Calculated properties

compound & space group & case & theory & remark & result & experiment \\
\hline
PbZn4Se5 & Imm2 & - & DFT (r2SCAN) & - & lowest optical phonon at the zone centre (negative if imaginary) 23.05 cm⁻¹; mean electronic relative permittivity 7.000; long-wavelength refractive index (mean over directions) 2.646 & - \\
wurtzite InAs & P6$_3$mc & - & r2SCAN+D3(BJ)-ATM+SOC & - & volume 28 Å³ per atom & InAs (F-43m): volume 27.79 Å³/atom (diffraction) \\
TaW$_3$ & Pm$\bar{3}$n & - & rev-vdW-DF2 & doubtful: it includes the strain energy of another functional's geometry & energy of formation 0.1 eV per atom & - \\
CoZr$_2$Si$_2$ & Immm & - & hybrid DFT (HSE06) & - & calculated band gap 0.0 eV & - \\
Al$_2$GaInSb$_4$ & P3m1 & - & SCAN+rVV10 & doubtful: the cell isn't fully relaxed & energy of formation -0.1 eV per atom & - \\
Cd3PBrI2 & Pm & - & DFT (PBEsol) & without LO-TO splitting & top optical phonon 348 cm⁻¹ & - \\
AlTi$_3$C$_2$N$_2$ & P3m1 & - & DFT (PBEsol) & - & volume 11 Å³ per atom & - \\
InPbSnI$_7$ & Cm & - & PET-OMAD-S (machine-learned potential) & without LO-TO splitting & top optical phonon 172 cm⁻¹ & - \\
BaCa3Te4 & Cmmm & - & r2SCAN+rVV10 & - & energy of formation -1.9 eV per atom & - \\
MgIr4Zn2Ga & P4/mmm & - & r2SCAN+SOC & - & calculated band gap 0.0 eV & - \\
Be$_2$KCsBr$_6$ & Cm & - & evGW0@PBEsol & - & calculated band gap 6.9 eV & - \\
Ga$_3$InSb$_2$As$_2$ & R3m & - & DFT-LDA & - & density of states within about 0.2 eV of the Fermi level 0.034 states/eV per atom & - \\
GaInPSb & Pmm2 & - & DFT (PBEsol) & without LO-TO splitting & top optical phonon 307 cm⁻¹ & - \\
LiZn2InO4 & I-42m & - & DD-RSH-CAM & - & calculated band gap 4.1 eV & - \\
Pt$_2$Mo & Immm & uniaxial strain ε = -0.5% along [100] & MEAM (force field) & - & energy relative to the unstrained cell 0.359 meV/atom; uniaxial stress, positive in tension -1.513 GPa & - \\
Cu$_4$W & C2/m & - & r2SCAN+rVV10 & - & volume 13 Å³ per atom & - \\
WTi$_5$ & P4/mmm & - & r2SCAN+SOC & - & volume 17 Å³ per atom & - \\
Ni$_2$FeTe$_4$ & C2/m & P = 5 GPa & PET-OMat-S (machine-learned potential) & - & lowest optical phonon at the zone centre (negative if imaginary) 58.02 cm⁻¹ & - \\
MgO2 & Pa-3 & -3% uniaxial strain along [001] & hybrid DFT (HSE06) & - & calculated smallest direct gap 6.663 eV; energy relative to the unstrained cell 6.450 meV/atom; uniaxial stress, positive in tension -7.426 GPa & MgO2 (Pa-3): optical gap 4.41 eV (nanostructure, UV-Vis absorption) \\
Co2VSi3 & P-4m2 & - & DFT (r2SCAN) & - & density of states within about 0.2 eV of the Fermi level 0.442 states/eV per atom & - \\
AuAgYMg & I4/mmm & - & DFT (r2SCAN) & - & energy of formation -0.5 eV per atom & - \\
Sn$_2$GeSi$_2$ & R$\bar{3}$m & under biaxial strain of +0.8% in the (0001) plane & PET-MAD-S 1.6 (machine-learned potential) & without LO-TO splitting & top optical phonon 403 cm⁻¹ & - \\
K2SnBrI3 & Immm & - & DFT (r2SCAN) & doubtful & mean electronic relative permittivity 5.083; long-wavelength refractive index (mean over directions) 2.255 & - \\
Zn$_2$Au$_2$MgBa & P$\bar{3}$m1 & - & MACE-MPA-0 (machine-learned potential) & - & bulk modulus 49 GPa & - \\